Simulation summary

Calculations on BC2N in P2221 with PBE yield a softest optical mode frequency at q = 0 (negative if unstable) of 687.9 cm-1 and a mean high-frequency relative permittivity of 5.650.
Calculations on AgMnNiF6 in P42nm with PBE+U yield a cell volume per atom of 13.3 Å^3/atom.
Calculations on CuPt-ordered InGaAs2 in R3m (-1% biaxial strain in the (0001) plane) with PET-OMAD-S (machine-learned potential) (remark: without LO-TO splitting) yield a highest Γ-point phonon frequency of 243 cm-1.
With SCAN, we obtain for cubic Ba2ZrTiO6 in Fm-3m a cell volume per atom of 13.7 Å^3/atom.
Calculations on monoclinic Mg4HfSiO8 in C2/m (at 8 GPa) with r2SCAN yield a calculated Eg^dir of 4.274 eV.
With MACE-MPA-0 (machine-learned potential), we obtain for orthorhombic Pt5NiGe3Si in Amm2 a bulk modulus B0 of 169 GPa.
Calculations on orthorhombic BN in Fmm2 with HSE06 yield a calculated Eg^dir of 5.887 eV. When BN (hexagonal (layered), P63/mmc) is measured, the smallest direct gap is 6.42 eV (film, 300 K, photocurrent excitation spectroscopy).
With Tersoff (force field), we obtain for GeSi9 in R3m (-1.5% biaxial strain in the (0001) plane) a cell volume per atom of 19.8 Å^3/atom.
With PBEsol, we obtain for ScMn2Sb2 in P-3m1 (+1.2% biaxial strain in the (0001) plane) a strain along the (0001) plane normal of -1.221 %.
Calculations on monoclinic SiGe in P2_1/m (+1.2% biaxial strain in the (001) plane) with Tersoff (force field) (remark: without LO-TO splitting) yield a highest Γ-point phonon frequency of 507 cm-1. Measurements on Si0.5Ge0.5 (diamond-type random alloy, Fd-3m) find a highest zone-centre phonon of 490 cm⁻¹ (film, 300 K, Raman scattering).
With r2SCAN, we obtain for monoclinic K2ClBr in C2/m (+6.75% shear strain between [100] and [010]) a harmonic average of the effective mass of holes over crystal directions of 1.708 m_0, a strain energy per atom of 7.911 meV/atom and a σ_shear of 1.122 GPa.
With PBE, we obtain for rocksalt GeTe a calculated density of 6.160 g/cm3, a mean nearest-neighbour (NN) spacing of 2.999 angstrom, a lattice constant a of 5.999 angstrom and a min. NN distance for Ge of 2.999 angstrom. In experiments on it, the density is 6.16 g/cm³ (cubic, 298 K) and a = 6.009 Å (NaCl type, high-temperature cubic phase, above about 720 K).